DFT results

Within PBE0, Bi1 Lu1 O4 in P2<sub>1</sub>/c, No. 14 (+0.5% uniaxial strain along [001]) is found to have a calculated smallest direct gap of 3.162 eV. As2 Ga2 In1 P1 in P3m1, No. 156 (+1.5% biaxial strain in the (0001) plane) was studied in N12-SX, where its calculated smallest direct gap equals 0.998 eV. Within hybrid DFT (HSE06), sodium sulfite in P2<sub>1</sub>/c, No. 14 (on the lattice of Ag2SO3) is found to have a calculated smallest direct gap of 6.564 eV. Within vdW-DF3-opt2, C2 Hg1 N2 O2 in Cmce, No. 64 (at 3 GPa) is found to have a calculated smallest direct gap of 3.518 eV. In experiments on C2 Hg1 N2 O2 (Cmce) at ambient pressure, the optical gap is 4.4 eV (optical measurement). C38H52N2Se2 in P-1 was studied in r2SCAN+D4, where its calculated smallest direct gap equals 1.850 eV. Within r2SCANh, Ca1 Pb1 Sr1 in Pnma, No. 62 (+1.2% shear strain between [010] and [001]) is found to have a calculated smallest direct gap of 0.933 eV. ordered Mg<sub>0.375</sub>Hg<sub>0.125</sub>Zn<sub>0.5</sub>Se in P3m1, No. 156 (-3% biaxial strain in the (0001) plane, other dimensions held) was studied in hybrid DFT (HSE06), where its calculated smallest direct gap equals 1.596 eV, its E(ε) − E(0) equals 19.68 meV atom⁻¹ and its mean biaxial stress (tension positive) equals -4.306 GPa. Within DFT (r2SCAN), W3MoO12 in Pmm2 (-1% biaxial strain in the (010) plane) is found to have a calculated smallest direct gap of 0.676 eV. α-lithium nitride (+2% biaxial strain in the (0001) plane, other dimensions held) was studied in GW (G0W0@PBE), where its calculated smallest direct gap equals 1.942 eV. Br1 Cl5 Cs2 Ge1 in I4mm, No. 107 was studied in hybrid DFT (HSE06), where its calculated smallest direct gap equals 3.278 eV. Cd4 Pb1 Se5 in I-4, No. 82 was studied in TPSSh, where its calculated smallest direct gap equals 2.398 eV. Within DFT-PBEsol, F6 Sc1 Tl1 in R-3, No. 148 (on the lattice of InTlF6) is found to have a calculated smallest direct gap of 4.057 eV. C<sub>6</sub>H<sub>8</sub>Al<sub>2</sub>O<sub>4</sub> in P-1, No. 2 (at 1.5 GPa) was studied in LC-ωPBE, where its calculated smallest direct gap equals 9.764 eV. C6H22Br4N2Sn in P-1 (at 4 GPa) was studied in HSE06+D3(BJ), where its calculated smallest direct gap equals 5.420 eV and its hole effective mass (harmonic mean over directions) equals 2.098 m_0. neon in Fm-3m, No. 225 was studied in MS-PBEl, where its calculated smallest direct gap equals 12.89 eV. Measurements on Ne (Fm-3m) find a band gap of 21.58 eV (at an unstated temperature, by optical transmission, on a film). C<sub>2</sub>H<sub>3</sub>AgClN in P2<sub>1</sub>/m, No. 11 (at 1.5 GPa) was studied in r2SCAN+D3(BJ), where its calculated smallest direct gap equals 3.338 eV.